Calculated properties

Task: estimate the B1WC result for HgIIn (F-43m).
Answer: calculated lowest direct band-gap energy E_dir 2.555 eV

Q: What does r2SCAN meta-GGA give for AsCdPSn (Cc)?
A: The effective mass of electrons is 0.03 m_e.

Q: What does SevenNet-l3i5 (machine-learned potential) give for β-Ga2O3 (C2/m) (+1% biaxial strain parallel to (001))?
A: The E_strained − E_unstrained is 2.165 meV atom⁻¹ and the average in-plane stress (tensile positive) is 3.141 GPa.

Q: What does DFT-LDA give for As3Ga2In2Sb (P3m1) (+1.6% [1-100] uniaxial strain)?
A: The E_strained − E_unstrained is 1.602 meV atom⁻¹ and the tension-positive uniaxial stress is 1.230 GPa.

Q: What does r²SCAN+SOC give for C6Si4TaTi (P3m1)?
A: The average volume per atom is 11 Å³ per atom.

Q: What does r²SCAN+D3(BJ) give for β-GaS (P63/mmc) (-2.25% [0001] uniaxial strain)?
A: The calculated band gap is 1.8 eV.
In the lab, unstrained GaS (P63/mmc) shows a band gap of 2.5 eV.

Q: What does HSE12+SOC give for SrLiZn2Ga (Imm2)?
A: The density of states N(E) averaged over approximately E_F ± 0.2 eV is 0.428 states/eV per atom.

Task: estimate the mBEEF result for B2BaRh3 (P6/mmm) (-1% biaxial strain parallel to (0001)).
Answer: average volume per atom 14 Å³ per atom

Q: What does GW (G₀W₀@HSE06) give for HfS2 (C2/m)?
A: The calculated band gap is 2.2 eV.
In the lab, HfS2 (1T octahedral layered, P-3m1) shows a band gap of 1.96 eV.

Q: What does HSE06 hybrid DFT give for L12 Ni3Sn (Pm-3m) (+3% (001) biaxial strain, out-of-plane dimension fixed)?
A: The density of states N(E) averaged over approximately E_F ± 0.2 eV is 0.421 states/eV per atom, the average Fermi velocity is 2.159 10⁵ m/s, the E_strained − E_unstrained is 25.78 meV atom⁻¹ and the average in-plane stress (tensile positive) is 10.14 GPa.

Q: What does AK13 give for Be2C3 (Pnnm) (+2.4% [010] uniaxial strain)?
A: The average high-frequency dielectric constant is 6.725 and the directionally averaged long-wavelength refractive index is 2.593.

Task: estimate the r2SCAN meta-GGA result for AgPdSn (Amm2) (keeping the AgInSn lattice).
Answer: average distance from each atom to its closest neighbor 2.752 Å and ⟨d_NN⟩ (Pd site, 11-fold coordination) 3.097 Å